Calculations on FeCoPtNi in Pmmm with GGA-PBEsol yield a largest on-site spin moment of 2.847 μB.
With r²SCAN, we obtain for Mn$_{2}$V$_{3}$O$_{8}$ in P6$_{3}$mc a largest on-site spin moment of 4.400 μB.
With HSE03, we obtain for FePb$_{2}$TaO$_{6}$ in Fm$\bar{3}$m (remark: not the ground state) a largest on-site spin moment of 4.241 μB. As measured, FePb2TaO6 (alloy, R3m) has an ordered moment of 3.08 μB (for Fe, 10 K, neutron powder diffraction).
Calculations on MnFe$_{2}$NiO$_{6}$ in P$\bar{1}$ with PBE+U yield a largest on-site spin moment of 4.240 μB.
Calculations on FeNbO$_{4}$ in Cmmm (-2% biaxial strain in the (001) plane) with GGA-PBEsol (remark: not the ground state) yield a largest on-site spin moment of 3.718 μB, an energy difference ΔE with respect to the unstrained lattice of 9.495 meV atom⁻¹ and a direction-averaged in-plane stress σ$_{ip}$ (positive for tension) of -6.996 GPa.
With GGA-PBEsol, we obtain for CdCl2-type NiCl$_{2}$ (at 1.5 GPa) a largest on-site spin moment of 1.447 μB. In the lab, NiCl2 (CdCl2 type, R-3m) at ambient pressure shows an ordered moment of 2.11 μB (for Ni).
With PBE+U, we obtain for NiCr$_{2}$PtO$_{6}$ in Cmmm a largest on-site spin moment of 2.860 μB.
Calculations on In$_{2}$RuFeO$_{6}$ in R3 (on the lattice of Bi2RuFeO6) with r²SCAN (remark: doubtful) yield a largest on-site spin moment of 3.834 μB.